LaNiO2 (#123) was studied in vdW-DF2, where its spin moment at the Ni site equals 0.75 Bohr magnetons. spinel nickel(II) chromite (#227) was studied in AM05, where its spin moment at the Ni site equals 1.19 Bohr magnetons and its spin moment at the Cr site equals 2.16 Bohr magnetons. Measurements on NiCr2O4 (Fddd) find an ordered moment of 1.83 μB (for Ni, 2 K, neutron powder diffraction) and an ordered moment of 1.49 μB (for Cr, 2 K, neutron powder diffraction). orthorhombic La-4310 (#64) was studied in optB88-vdW, where its spin moment at the Ni site equals 0.56 Bohr magnetons. Within optB88-vdW, inverse spinel NiFe2O4 (Imma) is found to have a spin moment at the Ni site of 1.36 Bohr magnetons and a spin moment at the Fe site of 3.50 Bohr magnetons. In experiments on NiFe2O4 (inverse spinel, Fd-3m), the ordered moment is 2.22 μB (for Ni, octahedral B site, neutron diffraction) and the ordered moment is 4.86 μB (for Fe, tetrahedral A site, neutron diffraction).